Calculated properties

Q: What does HSE06 hybrid DFT give for ThTeF₂ [Pmmn]?
A: The volume is 19.4 Å³ per atom.

Task: estimate the SG4 result for L12 Pd₃Sn ((111) plane strained biaxially by -1.5%).
Answer: volume 15.4 Å³ per atom
Measurements on unstrained Pd3Sn (Pm-3m) find a volume of 15.61 Å³/atom (diffraction).

Task: estimate the WC result for Nb₃Zn [Pm3̄m].
Answer: volume 16.7 Å³ per atom

Q: What does r2SCAN meta-GGA give for ordered Ga₀.₆₂₅Al₀.₃₇₅P [P3m1]?
A: The volume is 20.4 Å³ per atom.

Q: What does DFT-LDA give for D019 Ti₃Ga [P6₃/mmc]?
A: The volume is 15.2 Å³ per atom.
As measured, it has a volume of 16.54 Å³/atom (diffraction).

Q: What does r²SCAN+SOC give for Hf₄RhAu [P4/mmm]?
A: The volume is 19.4 Å³ per atom.

Q: What does DFT (PBEsol) give for PtHg₂Zn₃ [P4/mmm]?
A: The volume is 16.6 Å³ per atom.

Q: What does DFT (PBEsol) give for Zn₃S₂Te [R3m]?
A: The volume is 22.0 Å³ per atom.

Task: estimate the MACE-MPA-0 (machine-learned potential) result for ordered Si₀.₅Sn₀.₅ [Imm2] (-1.5% [001] uniaxial strain).
Answer: volume 28.8 Å³ per atom

Q: What does r2SCAN meta-GGA give for Mg2PN3 [Cmc21] (-2% biaxial strain in the (100) plane)?
A: The volume is 10.4 Å³ per atom.
In the lab, unstrained Mg2PN3 (Cmc21) shows a volume of 10.87 Å³/atom (diffraction).

Q: What does optPBE-vdW give for CdAs2 [I4122] (-1.5% biaxial strain in the (110) plane)?
A: The volume is 26.1 Å³ per atom.

Task: estimate the HSE06+D3(BJ) result for H₄SnP₂F₂ [C2/m] ((001) plane strained biaxially by -1%).
Answer: volume 14.0 Å³ per atom

Task: estimate the MACE-MPA-0 (machine-learned potential) result for CaAl₂Si₂O₈ [P3̄].
Answer: volume 13.3 Å³ per atom
In the lab, CaAl2Si2O8 (P-1) shows a volume of 12.87 Å³/atom (diffraction).

Task: estimate the HSE06 hybrid DFT result for ordered MgPb₂S₁.₅Se₁.₅ [Cm].
Answer: volume 24.9 Å³ per atom

Task: estimate the DFT (PBEsol) result for AgSc₂AsSe₂ [I4̄m2] (+3% [100] uniaxial strain).
Answer: volume 26.8 Å³ per atom

Q: What does SevenNet-l3i5 (machine-learned potential) give for orthorhombic perovskite YScO₃?
A: The volume is 12.6 Å³ per atom.